Calculated properties

| Formula | Space group | Case | experiment | Theory | Remark | Result |
|---|---|---|---|---|---|---|
| Cs6OTe2 | Fm-3m | - | - | r²SCAN+D3(BJ)-ATM | without LO-TO splitting | top optical phonon 247 cm⁻¹ |
| orthorhombic Nb2Ni | #69 | - | - | HSEsol | - | lowest optical phonon at the zone centre (negative if imaginary) 135.4 cm⁻¹ |
| orthorhombic sodium metaborate | #36 | -1.5% uniaxial strain parallel to [010] | unstrained NaBO2 (R-3c): volume 11.08 Å³/atom (diffraction) | HSE06 hybrid DFT | - | volume 13 Å³ per atom |
| VIr3 | P63/mmc | - | VIr3 (Pm-3m): volume 13.85 Å³/atom (diffraction) | mBEEF | - | volume 13 Å³ per atom |